Calculated properties

crystal & symmetry & system & functional & computed smallest direct gap [eV] & observed \\
\hline
1T-HfSe2 & P-3m1 & - & LDA & 1.313 & smallest direct gap = 2.02 eV (1T, reflectivity) \\
wurtzite-derived BeSiN₂ & - & 2.5 GPa & HSE06 & 6.675 & - \\
Ba₂AsTaO₆ & Fm3̄m, cubic & - & HSEsol+SOC & 3.195 & - \\
zinc blende GaN & F4̄3m, cubic & +2.4% biaxial strain parallel to (110) & HSE06 & 2.611 & unstrained GaN (zincblende, F-43m): band gap = 3.3 eV (0 K, direct) \\
alpha-AgGaO₂ & R3̄m, rhombohedral & applied [11̄00]–[112̄0] shear of +4.5% & evGW@r2SCAN & 3.729 & unstrained AgGaO2 (β, cristobalite structure, Pna21): band gap = 2.18 eV \\
Ag5InF8 & C2/m & - & r2SCAN & 0.900 & - \\
RbSc₂Cl₇ & Cmmm, orthorhombic & -3% biaxial strain parallel to (001) & GW (G₀W₀@HSE06) & 5.385 & - \\
MgGeO₃ & R32, rhombohedral & - & GW (G₀W₀@r2SCAN) & 5.845 & MgGeO3 (Pbca): optical gap = 5.68 eV (polycrystal, 295 K, diffuse reflectance) \\
ordered Sc₀.₅Al₀.₅N & P4̄m2, tetragonal & 4 GPa & HSE06 & 4.208 & - \\
Ca₂AlBiO₆ & I4/m, tetragonal & - & AK13 & 2.132 & - \\
RbBa2TaO5 & Immm & +1.6% biaxial strain in the (010) plane, other dimensions held & r2SCAN & 3.654 & - \\
Ca2SSe & R-3m & -0.75% biaxial strain in the (0001) plane & WC & 2.744 & - \\